Within HSE06+D3, C6H4BClF3NO2 in C2/c is found to have a calculated E_g (direct) of 5.122 eV and a hole effective mass m_h* harmonically averaged over directions of 6.782 m₀.

Within HSE06, monoclinic strontium magnesium oxide (SrMg₄O₅) in C2/m (+3% biaxial strain parallel to (001)) is found to have a calculated E_g (direct) of 4.996 eV.

monoclinic In₄AlP₂Sb₃ in C2 ([001], [010] shear strain component = +5.4%) was studied in TASK, where its calculated E_g (direct) equals 1.158 eV.

Ru2As2TeSe in P-1 (at 6 GPa) was studied in HSE06, where its calculated E_g (direct) equals 1.714 eV.

Within PBEsol, tetragonal zirconium titanium oxide (Zr₃TiO₈) in I-42m (-0.8% biaxial strain parallel to (001)) is found to have a calculated E_g (direct) of 3.537 eV.

Within r²SCAN, tetragonal Ba₂GaO₃Br in P4/nmm (external pressure of 6 GPa) is found to have a calculated E_g (direct) of 2.868 eV.

Within HSE06+D3, trigonal PoBiBr in P3m1 (uniaxially strained by +2% along [11-20]) is found to have a calculated E_g (direct) of 1.183 eV, a median optical transition energy E_med of 3.845 eV, a strain energy per atom of 0.975 meV/atom and a uniaxial stress σ (positive in tension) of 0.775 GPa.

Within HSE06, rhombohedral potassium copper bromide (K₄CuBr₅) in R3m is found to have a calculated E_g (direct) of 3.007 eV.

orthorhombic C₃H₃IO₂ in Cmce (external pressure of 1 GPa) was studied in HSE06+D3(BJ), where its calculated E_g (direct) equals 3.538 eV.

As measured, BiO2 (C2/c) has an optical gap of 2.0 eV (at an unstated temperature). monoclinic bismuth tetroxide in C2/c was studied in HSE06, where its calculated E_g (direct) equals 2.245 eV.

Within HSE06, tetragonal francium palladium hydride (Fr₂PdH₄) in I4/mmm is found to have a calculated E_g (direct) of 3.517 eV, a hole effective mass m_h* harmonically averaged over directions of 5.629 m₀, a G_H of 4.65 GPa, a Hill Young's modulus E_H of 12.26 GPa, a stiffness matrix element C11 of 15.40 GPa and a stiffness matrix element C12 of 8.73 GPa.

rhombohedral CaZnCdSO₆ in R3 was studied in r²SCAN (remark: doubtful: the cells may differ in a second way, such as a distortion that only some of them made, so their differences needn't come from the stated change), where its calculated E_g (direct) equals 2.676 eV.

Within HSE06, tetragonal barium tin fluoride (Ba₄SnF₁₀) in I4/m is found to have a calculated E_g (direct) of 6.207 eV.

Within DD-PBE0, triclinic C₇H₇ClO₄ in P-1 is found to have a calculated E_g (direct) of 5.612 eV.

Within DD-r2SCANH, monoclinic C₆Cl₄S₄ in P2₁/c is found to have a calculated E_g (direct) of 3.189 eV.

Within revPBE0, monoclinic C₈H₈N₂Se₂ in C2/c (external pressure of 3 GPa) is found to have a calculated E_g (direct) of 2.576 eV.

Within PBEsol, orthorhombic BaAu₂GeS₂Se₂ in P2₁2₁2 is found to have a calculated E_g (direct) of 0.470 eV.

monoclinic Al₈C₂S₇O in Cm (+0.75% biaxial strain parallel to (010)) was studied in PBEsol, where its calculated E_g (direct) equals 1.905 eV.

orthorhombic YHfNO₂ in I2₁2₁2₁ was studied in HSE06, where its calculated E_g (direct) equals 4.249 eV and its hole effective mass m_h* harmonically averaged over directions equals 0.964 m₀.

Within PBEsol, KAgPtF6 in P312 is found to have a calculated E_g (direct) of 2.083 eV.

tetragonal lead cadmium telluride (Pb₄CdTe₅) in I4/mmm (+2% biaxial strain parallel to (001)) was studied in HSE06, where its calculated E_g (direct) equals 1.383 eV, its strain energy per atom equals 8.093 meV/atom and its average in-plane stress (tensile positive) equals 1.877 GPa.

Within HSE06, monoclinic magnesium cadmium sulfide (MgCdS₂) in Cm is found to have a calculated E_g (direct) of 3.167 eV.

Within M05, tetragonal potassium sodium lanthanum fluoride (K₂NaLaF₆) in I4/m (+1.5% biaxial strain parallel to (001)) is found to have a calculated E_g (direct) of 9.177 eV.

monoclinic C₄H₈N₁₂O₆ in P2₁/c was studied in rVV10, where its calculated E_g (direct) equals 1.907 eV.

Within HSE12s, Be2Ge2P3Sb in C2 is found to have a calculated E_g (direct) of 1.375 eV.

Within vdW-DF3-opt1, K2CuCoH6 in P-3m1 is found to have a calculated E_g (direct) of 1.287 eV.

rhombohedral platinum(IV) selenide in R-3m was studied in HSE06+D3(BJ), where its calculated E_g (direct) equals 1.324 eV.

Within GW (G0W0 from r2SCAN), trigonal Ga₇AlTeSe₇ in P3m1 (external pressure of 4 GPa) is found to have a calculated E_g (direct) of 2.071 eV.

rhombohedral platinum(IV) sulfide in R-3m (external pressure of 6 GPa) was studied in evGW0@PBEsol, where its calculated E_g (direct) equals 1.731 eV.

Within HSE06, tetragonal hafnium titanate in P-42₁m (+1.6% (001) biaxial strain, out-of-plane dimension fixed) is found to have a calculated E_g (direct) of 4.051 eV.

Within HSE06, trigonal barium calcium silver arsenide (BaCaAg₂As₂) in P-3m1 is found to have a calculated E_g (direct) of 0.531 eV.

Within AM05, triclinic CoRh₃Sb₄P₄ in P1 (in the CoRh₃As₄P₄ lattice) is found to have a calculated E_g (direct) of 0.526 eV.